At the r2SCAN level, wurtzite MgO (remark: without LO-TO splitting) shows a highest zone-center phonon of 539 cm-1. As measured, MgO (rocksalt, Fm-3m) has a highest zone-centre phonon of 396 cm⁻¹ (single crystal, 300 K, infrared spectroscopic ellipsometry).

According to r2SCAN, NdGd₃Ge₄O₁₄ (space group R-3m) (remark: without LO-TO splitting) has a highest zone-center phonon of 716 cm-1.

According to HSE06, BiNb3O9 (space group Pc) (remark: without LO-TO splitting) has a highest zone-center phonon of 958 cm-1.

According to r2SCANh, CdGa₁₈P₁₈S (space group P1) (remark: without LO-TO splitting) has a highest zone-center phonon of 407 cm-1.

According to r2SCAN+U, CuMgTiO₄ (space group Imma) (remark: without LO-TO splitting) has a highest zone-center phonon of 698 cm-1.

At the r2SCAN+U level, KNa₂CaFe₂(PO₄)₃ (space group C2/c) (remark: without LO-TO splitting) shows a highest zone-center phonon of 1123 cm-1.

At the r2SCANh level, Sn₃GeS₄ (space group R3) (remark: without LO-TO splitting) shows a highest zone-center phonon of 307 cm-1.

At the HSE06 level, SrLaZrTaO₄N₂ (space group Pc) (remark: without LO-TO splitting) shows a highest zone-center phonon of 953 cm-1.

According to HSE06, Ti₂Sn₃O₁₀ (space group Cmm2) (remark: without LO-TO splitting) has a highest zone-center phonon of 795 cm-1.

According to HSE06, Li2PdC6 (space group R-3m) (remark: without LO-TO splitting) has a highest zone-center phonon of 2142 cm-1.

At the r2SCAN level, BaZn₃S₄ (space group I-42m) (remark: without LO-TO splitting) shows a highest zone-center phonon of 342 cm-1.

According to r2SCAN, YGaAlN₃ (space group Cc) (remark: without LO-TO splitting) has a highest zone-center phonon of 732 cm-1.

According to r2SCAN+U, V₂Mo₃O₁₄ (space group Pmn2₁) (remark: without LO-TO splitting) has a highest zone-center phonon of 1016 cm-1.

According to r2SCAN, Ba2MoO5 (space group Pna21) (remark: without LO-TO splitting) has a highest zone-center phonon of 823 cm-1.

At the r2SCAN level, Na₃Sm₅Rh₅Ta₃O₂₄ (space group P2₁/m) (remark: without LO-TO splitting) shows a highest zone-center phonon of 926 cm-1.

At the r2SCAN level, ScAl₇N₈ (space group P3m1) (remark: without LO-TO splitting) shows a highest zone-center phonon of 770 cm-1.